Computed values

ordered Ba0.5Sr0.5O in P4/mmm was studied in MN12-SX, where its calculated smallest direct gap equals 3.384 eV.
AlTiPt6 in P4/mmm was studied in EAM (force field), where its shear modulus (Hill average) equals 54.03 GPa, its Young's modulus (Hill average) equals 150.5 GPa, its elastic constant C11 equals 282.7 GPa, its elastic constant C12 equals 209.0 GPa, its elastic constant C13 equals 208.0 GPa and its elastic constant C33 equals 283.9 GPa.
zinc(II) sulfide in R3m (biaxially strained by +1.5% in the (0001) plane) was studied in Stillinger-Weber (force field), where its volume equals 20.0 Å³/atom. Experiment gives unstrained ZnS (4-layer polytype, P63mc) a volume of 19.81 Å³/atom (diffraction).
CaYSe2 in P4/mmm was studied in PET-OMAD-S (machine-learned potential), where its volume equals 23.7 Å³/atom.
Y2PdAg in P4/mmm was studied in LDA (VWN), where its mean Fermi velocity equals 5.495 10⁵ m/s.
Within vdW-DF, TiPtNiZn in I-4m2 is found to have a volume of 14.5 Å³/atom.
Within GGA-PBEsol, Rb2InBiI6 in R-3 (biaxially strained by -1.2% in the (11-20) plane) is found to have a lattice constant c of 20.66 Å, a density of 4.548 g/cm³, a mean distance to the nearest neighbour of 3.202 Å, a shortest distance from Rb to its first shell of neighbours of 3.673 Å, a longest distance from Rb to its first shell of neighbours of 3.859 Å and a strain normal to the (11-20) plane of 1.308 %.
W2IrNi in Pmm2 (uniaxial strain ∥ [100]: +1.5%) was studied in r²SCAN, where its lowest optical phonon at the zone centre (negative if imaginary) equals 90.88 cm⁻¹.
GaAlPSb in P3m1 was studied in r²SCAN (remark: without LO-TO splitting), where its highest zone-center phonon frequency equals 379 cm-1.
Within PET-OMat-S (machine-learned potential), chalcopyrite copper aluminum selenide (uniaxial strain ∥ [110]: +0.75%) is found to have an energy relative to the unstrained cell of 0.299 meV/atom and a uniaxial stress, positive in tension of 0.564 GPa.
LiAu2Si in Fm-3m was studied in GGA-PBEsol, where its volume equals 14.8 Å³/atom.
Ti3Sb in Pm-3m was studied in HSE, where its calculated band gap equals 0.00 eV. When Ti3Sb (Pm-3n) is measured, the band gap is 0 eV (a metal, no gap).
Within HSE, MoIr2Zn in Cmmm is found to have a volume of 14.1 Å³/atom.
Mg4MnSe2Te3 in Imm2 was studied in HISS (remark: not the ground state), where its largest spin moment on one atom equals 4.702 μB.
CoPt2Pd in P4/mmm was studied in EAM (force field), where its shear modulus (Hill average) equals 64.48 GPa, its Young's modulus (Hill average) equals 178.2 GPa, its elastic constant C11 equals 365.8 GPa, its elastic constant C12 equals 188.3 GPa, its elastic constant C13 equals 225.2 GPa and its elastic constant C33 equals 273.2 GPa.
Within r²SCAN, AgBi3S6 in P-1 (-0.8% uniaxial strain along [010]) is found to have a lowest optical phonon at the zone centre (negative if imaginary) of 31.01 cm⁻¹.